Ge5Sn (I-4m2) was studied in PET-OMat-S (machine-learned potential), where its V/N equals 26.0 Å³ per atom.

anatase-type ZrO2 (I41/amd) (+1% biaxial strain in the (001) plane) was studied in DFT-PBEsol, where its V/N equals 14.3 Å³ per atom. In the lab, unstrained ZrO2 (P21/c) shows a volume of 11.88 Å³/atom (diffraction).

L10 CoPd (spins alternating (100) planes) was studied in DFT-PBE, where its V/N equals 13.4 Å³ per atom.

Within vdW-DF2, rutile titanium dioxide (+3% biaxial strain in the (110) plane) is found to have a V/N of 11.7 Å³ per atom. In experiments on unstrained TiO2 (P42/mnm), the volume is 10.38 Å³/atom (diffraction).

Within DFT-PBE, BaO6SnSrZr (P4/mmm) is found to have a V/N of 14.7 Å³ per atom.

ordered Ge0.25Si0.75 (P-3m1) was studied in DFT-PBE, where its V/N equals 21.1 Å³ per atom.

Within DFT-PBEsol, ordered PbZr0.5Ti0.5O3 (P4/mmm) is found to have a V/N of 13.2 Å³ per atom.

Within DFT-PBEsol, cubic KCdF3 (Pm-3m) is found to have a V/N of 16.8 Å³ per atom. In experiments on KCdF3 (Pnma), the volume is 16.13 Å³/atom (diffraction).

Within DFT-PBE, CoNa2O4Sn (C2/m) is found to have a V/N of 11.8 Å³ per atom.

NiPt3Si4 (Cmc2_1) (-1% biaxial strain in the (001) plane) was studied in DFT-PBEsol, where its V/N equals 14.0 Å³ per atom.

Within r²SCAN+D3(BJ), AlB7N8 (P-6m2) (at 3 GPa) is found to have a V/N of 9.2 Å³ per atom.

Within DFT-r2SCAN, CNb4S3 (P3m1) is found to have a V/N of 14.8 Å³ per atom.